Simulation summary

According to r2SCAN+rVV10, orthorhombic HfTe5 (hafnium pentatelluride) [Cmcm] (temperature: 300) (remark: without scattering by electrons) has a largest principal value of the lattice thermal conductivity tensor at 300 K from r²SCAN with van der Waals interactions of 4.1 W m-1 K-1, a r2SCAN-BTE orientationally averaged lattice thermal conductivity at 300 K in the isotopically pure limit of 2.27 W m-1 K-1, a BTE-calculated LTC along the a axis at 300 K using r2SCAN of 4.09 W m-1 K-1, a r2SCAN lattice thermal conductivity κL in the b direction at 300 K from the phonon Boltzmann equation of 0.71 W m-1 K-1 and a c-axis phonon thermal conductivity κph at T = 300 K (Boltzmann transport equation, r²SCAN meta-GGA) of 1.92 W m-1 K-1. As measured, it has a thermal conductivity of 0.41 W/(m K) (single crystal, along b, 295 K, time-domain thermoreflectance).

According to r2SCAN+D4, tetragonal TmOBr [P4/nmm] (temperature: 300) has a largest principal value of the lattice thermal conductivity tensor at 300 K from r²SCAN with van der Waals interactions of 8.5 W m-1 K-1, a r2SCAN-BTE orientationally averaged lattice thermal conductivity at 300 K in the isotopically pure limit of 5.95 W m-1 K-1, a relative weight of four-phonon processes in the scattering of heat-conducting phonons at 300 K (r2SCAN Boltzmann transport) of 14.0 %, a Λ50 at 300 K (phonon BTE, r2SCAN) of 11.6 nm, a BTE-calculated LTC along the a axis at 300 K using r2SCAN of 8.53 W m-1 K-1 and a r2SCAN lattice thermal conductivity κL in the b direction at 300 K from the phonon Boltzmann equation of 8.53 W m-1 K-1.

According to r2SCAN+rVV10, monoclinic ReSeS (rhenium sulfide selenide) [C2/c] (temperature: 300) has a largest principal value of the lattice thermal conductivity tensor at 300 K from r²SCAN with van der Waals interactions of 49.3 W m-1 K-1, a r2SCAN-BTE orientationally averaged lattice thermal conductivity at 300 K in the isotopically pure limit of 33.73 W m-1 K-1, a relative weight of four-phonon processes in the scattering of heat-conducting phonons at 300 K (r2SCAN Boltzmann transport) of 2.0 %, a Λ50 at 300 K (phonon BTE, r2SCAN) of 214.7 nm, a BTE-calculated LTC along the a axis at 300 K using r2SCAN of 47.54 W m-1 K-1 and a r2SCAN lattice thermal conductivity κL in the b direction at 300 K from the phonon Boltzmann equation of 49.29 W m-1 K-1.

According to r2SCAN+D4, trigonal WSeS (tungsten sulfoselenide) [P-3m1] (temperature: 300) has a largest principal value of the lattice thermal conductivity tensor at 300 K from r²SCAN with van der Waals interactions of 107.2 W m-1 K-1, a r2SCAN-BTE orientationally averaged lattice thermal conductivity at 300 K in the isotopically pure limit of 87.18 W m-1 K-1, a relative weight of four-phonon processes in the scattering of heat-conducting phonons at 300 K (r2SCAN Boltzmann transport) of 3.0 %, a Λ50 at 300 K (phonon BTE, r2SCAN) of 286.5 nm, a BTE-calculated LTC along the a axis at 300 K using r2SCAN of 107.21 W m-1 K-1 and a r2SCAN lattice thermal conductivity κL in the b direction at 300 K from the phonon Boltzmann equation of 107.21 W m-1 K-1.

According to r2SCAN+rVV10, trigonal MgBr2 (magnesium bromide) [P-3m1] (temperature: 300) has a largest principal value of the lattice thermal conductivity tensor at 300 K from r²SCAN with van der Waals interactions of 6.2 W m-1 K-1, a r2SCAN-BTE orientationally averaged lattice thermal conductivity at 300 K in the isotopically pure limit of 4.49 W m-1 K-1, a relative weight of four-phonon processes in the scattering of heat-conducting phonons at 300 K (r2SCAN Boltzmann transport) of 9.0 %, a Λ50 at 300 K (phonon BTE, r2SCAN) of 17.4 nm, a BTE-calculated LTC along the a axis at 300 K using r2SCAN of 6.21 W m-1 K-1 and a r2SCAN lattice thermal conductivity κL in the b direction at 300 K from the phonon Boltzmann equation of 6.21 W m-1 K-1.

At the r2SCAN+rVV10 level, rhombohedral HfAs2S2 [R-3m] (temperature: 300) (remark: without scattering by electrons) shows a largest principal value of the lattice thermal conductivity tensor at 300 K from r²SCAN with van der Waals interactions of 28.2 W m-1 K-1, a r2SCAN-BTE orientationally averaged lattice thermal conductivity at 300 K in the isotopically pure limit of 19.14 W m-1 K-1, a BTE-calculated LTC along the a axis at 300 K using r2SCAN of 28.22 W m-1 K-1, a r2SCAN lattice thermal conductivity κL in the b direction at 300 K from the phonon Boltzmann equation of 28.22 W m-1 K-1 and a c-axis phonon thermal conductivity κph at T = 300 K (Boltzmann transport equation, r²SCAN meta-GGA) of 0.80 W m-1 K-1.

At the r2SCAN+rVV10 level, Si2AsP [R3m] (temperature: 300) shows a largest principal value of the lattice thermal conductivity tensor at 300 K from r²SCAN with van der Waals interactions of 93.2 W m-1 K-1, a r2SCAN-BTE orientationally averaged lattice thermal conductivity at 300 K in the isotopically pure limit of 64.35 W m-1 K-1, a relative weight of four-phonon processes in the scattering of heat-conducting phonons at 300 K (r2SCAN Boltzmann transport) of 8.5 %, a Λ50 at 300 K (phonon BTE, r2SCAN) of 242.5 nm, a BTE-calculated LTC along the a axis at 300 K using r2SCAN of 93.21 W m-1 K-1 and a r2SCAN lattice thermal conductivity κL in the b direction at 300 K from the phonon Boltzmann equation of 93.21 W m-1 K-1.

At the r2SCAN+rVV10 level, monoclinic Tl2Pt3Sb2O12 [C2/m] (temperature: 300) shows a largest principal value of the lattice thermal conductivity tensor at 300 K from r²SCAN with van der Waals interactions of 56.4 W m-1 K-1, a r2SCAN-BTE orientationally averaged lattice thermal conductivity at 300 K in the isotopically pure limit of 35.43 W m-1 K-1, a relative weight of four-phonon processes in the scattering of heat-conducting phonons at 300 K (r2SCAN Boltzmann transport) of 15.0 %, a Λ50 at 300 K (phonon BTE, r2SCAN) of 142.6 nm, a BTE-calculated LTC along the a axis at 300 K using r2SCAN of 56.42 W m-1 K-1 and a r2SCAN lattice thermal conductivity κL in the b direction at 300 K from the phonon Boltzmann equation of 46.45 W m-1 K-1.

At the r2SCAN+rVV10 level, monoclinic Sb3Se2 [C2/m] (temperature: 300) shows a largest principal value of the lattice thermal conductivity tensor at 300 K from r²SCAN with van der Waals interactions of 2.3 W m-1 K-1, a r2SCAN-BTE orientationally averaged lattice thermal conductivity at 300 K in the isotopically pure limit of 1.13 W m-1 K-1, a relative weight of four-phonon processes in the scattering of heat-conducting phonons at 300 K (r2SCAN Boltzmann transport) of 16.4 %, a Λ50 at 300 K (phonon BTE, r2SCAN) of 12.3 nm, a BTE-calculated LTC along the a axis at 300 K using r2SCAN of 0.50 W m-1 K-1 and a r2SCAN lattice thermal conductivity κL in the b direction at 300 K from the phonon Boltzmann equation of 2.25 W m-1 K-1.

At the r2SCAN+rVV10 level, monoclinic TaOBr2 [C2/m] shows a largest principal value of the lattice thermal conductivity tensor at 300 K from r²SCAN with van der Waals interactions of 15.5 W m-1 K-1.